DFT results

## TiCrGe (P-62m)
DFT (PBEsol) results
volume: 14.0 Å³/atom

## triclinic Zr5CaC3 (P-1)
r2SCAN meta-GGA results
volume: 19.8 Å³/atom

## AlSiO2(BO3) (Pca21)
r²SCAN+rVV10 results
volume: 10.4 Å³/atom

## orthorhombic In2BaTe4 (Cccm)
r²SCAN+rVV10 results
volume: 37.9 Å³/atom

## hexagonal ZrSiSe4 (P63/mmc)
r²SCAN+rVV10 results
volume: 25.8 Å³/atom

## orthorhombic YPO4 (Cmcm)
r2SCAN meta-GGA results
volume: 13.4 Å³/atom
measured: YPO4 (I41/amd): volume = 11.90 Å³/atom (diffraction)

## orthorhombic HfInAuO5 (P212121)
r2SCAN meta-GGA results
volume: 13.7 Å³/atom

## trigonal PdCo2 (P-3m1)
r2SCAN meta-GGA results
volume: 12.3 Å³/atom

## monoclinic W2In2O5 (C2/m)
r2SCAN meta-GGA results
volume: 14.8 Å³/atom

## monoclinic IrRuTeO6 (P21)
r²SCAN+rVV10 results
volume: 12.2 Å³/atom

## monoclinic Ti2PtO6 (C2/c)
r2SCAN meta-GGA results
volume: 11.6 Å³/atom

## ZnAl2SnO5 (C2/m)
r²SCAN+rVV10 results
volume: 11.5 Å³/atom

## tetragonal Nb12MnO11 (I4/mmm)
r2SCAN meta-GGA results
volume: 13.0 Å³/atom

## monoclinic Nb3N4 (C2/m)
r2SCAN meta-GGA results
volume: 11.7 Å³/atom

## monoclinic WNa4O5 (C2/c)
r2SCAN meta-GGA results
volume: 11.8 Å³/atom

## monoclinic SnPbRb2 (C2/c)
r²SCAN+rVV10 results
volume: 43.0 Å³/atom

## triclinic Ba3Sb2P4 (P-1)
r2SCAN meta-GGA results
volume: 31.2 Å³/atom

## rhombohedral MgSrPF (R-3m)
r2SCAN meta-GGA results
volume: 20.6 Å³/atom

## tetragonal Al2ZnSe4 (I41/a)
r2SCAN meta-GGA results
volume: 28.6 Å³/atom
measured: Al2ZnSe4 (I-4): volume = 23.58 Å³/atom (diffraction)

## monoclinic MoAu2S4 (Pm)
r²SCAN+rVV10 results
volume: 21.2 Å³/atom

## monoclinic Co2CdS3 (Cc)
r2SCAN meta-GGA results
volume: 20.2 Å³/atom

## tetragonal Cu3AsO4 (I-42m), NM calculation
r²SCAN+rVV10 results
volume: 11.8 Å³/atom

## CsClO4 (P4/ncc)
r2SCAN meta-GGA results
volume: 18.4 Å³/atom
measured: CsClO4 (F-43m): volume = 21.01 Å³/atom (diffraction)

## MnFe2 (Fd-3m)
r2SCAN meta-GGA results
volume: 13.0 Å³/atom

## Pb2Cu2O7 (Fd-3m)
r²SCAN+U results
volume: 11.3 Å³/atom

## cubic Ni6Mg2Si5 (Pm-3)
r2SCAN meta-GGA results
volume: 12.1 Å³/atom

## SnSbTe (R-3m)
r²SCAN+rVV10 results
volume: 32.8 Å³/atom

## TaCo2As3 (P-6m2)
r²SCAN+rVV10 results
volume: 14.7 Å³/atom

## monoclinic Mn(O2)(SO4)·4H2O (C2/c)
r²SCAN+U+rVV10 results
volume: 9.1 Å³/atom

## hexagonal In3CuTe5 (P63/mmc)
r²SCAN+rVV10 results
volume: 29.9 Å³/atom

## triclinic MnBiF6 (P-1)
r²SCAN+U+rVV10 results
volume: 13.5 Å³/atom

## cubic RuScAu2O6 (Pn-3)
r2SCAN meta-GGA results
volume: 11.5 Å³/atom